tetragonal O₂PbSn (P4mm, tetragonal), biaxially strained by +3.6% in the (001) plane by rev-vdW-DF2 => length of lattice vector a 4.062 angstrom, c 4.726 angstrom, density ρ 7.623 g/cm^3, average distance from each atom to its closest neighbor 2.295 angstrom, minimum first-shell distance around Pb 2.389 angstrom, d_max from Pb to its first coordination shell 2.389 angstrom
YTaO4 (P-4m2) by DFT (PBE) => length of lattice vector a 3.589 angstrom, c 5.438 angstrom, density ρ 7.914 g/cm^3, average distance from each atom to its closest neighbor 2.103 angstrom, minimum Ta–neighbor distance d_min 2.024 angstrom [observed: YTaO4 (phase not stated): density = 7.5 g/cm³ (Nb-activated phosphor)]
hexagonal MoSSe (P6̄m2, hexagonal), biaxially strained by +3.6% in the (0001) plane by PBE+D3(BJ) => length of lattice vector a 3.325 angstrom, c 12.23 angstrom, density ρ 5.872 g/cm^3, average distance from each atom to its closest neighbor 2.490 angstrom, minimum first-shell distance around Mo 2.444 angstrom, d_max from Mo to its first coordination shell 2.536 angstrom
tetragonal AlInN₃Sc (I4mm, tetragonal), biaxially strained by +0.5% in the (001) plane by DFT (PBEsol) => length of lattice vector a 3.166 angstrom, c 13.08 angstrom, density ρ 5.795 g/cm^3, average distance from each atom to its closest neighbor 2.071 angstrom, minimum first-shell distance around N 2.024 angstrom, d_max from N to its first coordination shell 2.413 angstrom
tetragonal CrCuF₈Tl₄ (P4/mmm, tetragonal) by PBE+U => length of lattice vector a 4.090 angstrom, c 15.29 angstrom
orthorhombic GaS₂SbTe (Imm2, orthorhombic), pressurized to 4 GPa by DFT (r2SCAN) => length of lattice vector a 6.886 angstrom, b lattice parameter 8.899 angstrom, c 8.692 angstrom, density ρ 4.779 g/cm^3, average distance from each atom to its closest neighbor 2.432 angstrom, minimum first-shell distance around Sb 2.500 angstrom
monoclinic PbSeSnTe (P2₁/m, monoclinic), biaxially strained by +2.4% in the (100) plane by DFT (PBEsol) => length of lattice vector a 8.609 angstrom, b lattice parameter 4.478 angstrom, c 12.72 angstrom, density ρ 7.214 g/cm^3, average distance from each atom to its closest neighbor 3.031 angstrom, minimum first-shell distance around Te 3.097 angstrom
monoclinic Co₄Ni₂Ru (Cm, monoclinic), biaxially strained by -0.8% in the (010) plane by DFT (PBEsol) => length of lattice vector a 10.73 angstrom, b lattice parameter 2.497 angstrom, c 6.041 angstrom, density ρ 10.05 g/cm^3, average distance from each atom to its closest neighbor 2.416 angstrom, minimum first-shell distance around Ru 2.464 angstrom
orthorhombic Co₂RhRu (Cmmm, orthorhombic) by DFT (PBEsol) => length of lattice vector a 5.170 angstrom, b lattice parameter 7.096 angstrom, c 2.576 angstrom, density ρ 11.31 g/cm^3, average distance from each atom to its closest neighbor 2.545 angstrom, minimum first-shell distance around Co 2.545 angstrom
monoclinic N₃NbTa₅ (Cm, monoclinic) by DFT (r2SCAN) => length of lattice vector a 5.290 angstrom, b lattice parameter 9.191 angstrom, c 4.944 angstrom, density ρ 14.36 g/cm^3, average distance from each atom to its closest neighbor 2.149 angstrom, angle between the a and c axes of the conventional cell 90.01 deg
Pb2ZrTiO6 (Pmm2), +0.5% biaxial strain in the (001) plane by DFT (PBEsol) => length of lattice vector a 4.027 angstrom, b lattice parameter 7.972 angstrom, c 4.242 angstrom, density ρ 7.919 g/cm^3, average distance from each atom to its closest neighbor 2.035 angstrom, minimum first-shell distance around Pb 2.471 angstrom
rutile (O₂Ti), ε_[001] = -0.75%, uniaxial by DFT (PBEsol) => length of lattice vector a 4.603 angstrom, c 2.917 angstrom, density ρ 4.292 g/cm^3, average distance from each atom to its closest neighbor 1.937 angstrom, minimum first-shell distance around O 1.937 angstrom, d_max from O to its first coordination shell 1.981 angstrom [observed: unstrained O2Ti (P42/mnm): a = 4.59, c = 2.96 Å (powder, X-ray diffraction); unstrained O2Ti (rutile, P42/mnm): density = 4.25 g/cm³ (synthetic)]
γ-N₄Si₃ by DFT (r2SCAN) => length of lattice vector a 7.731 angstrom, density ρ 4.033 g/cm^3, average distance from each atom to its closest neighbor 1.803 angstrom [observed: a = 7.734 Å (γ (cubic spinel), synchrotron radiation), density = 3.93 g/cm³ (γ, structural data)]
orthorhombic In₂N₃Sc (Cmc2₁, orthorhombic), ε_[001] = -1%, uniaxial by DFT (r2SCAN) => length of lattice vector a 10.66 angstrom, b lattice parameter 6.150 angstrom, c 5.558 angstrom, density ρ 5.772 g/cm^3, average distance from each atom to its closest neighbor 2.123 angstrom, minimum first-shell distance around In 2.162 angstrom
orthorhombic MoO₆W (Imma, orthorhombic), pressurized to 1.5 GPa by DFT (r2SCAN) => length of lattice vector a 7.474 angstrom, b lattice parameter 7.475 angstrom, c 7.975 angstrom, density ρ 5.603 g/cm^3, average distance from each atom to its closest neighbor 1.810 angstrom, minimum first-shell distance around Mo 1.721 angstrom
hexagonal AlInTe₃ (P6₃/mmc, hexagonal) by DFT (PBE) => length of lattice vector a 4.598 angstrom, c 17.62 angstrom, density ρ 5.399 g/cm^3, average distance from each atom to its closest neighbor 2.814 angstrom, minimum first-shell distance around Al 2.655 angstrom, d_max from Al to its first coordination shell 2.838 angstrom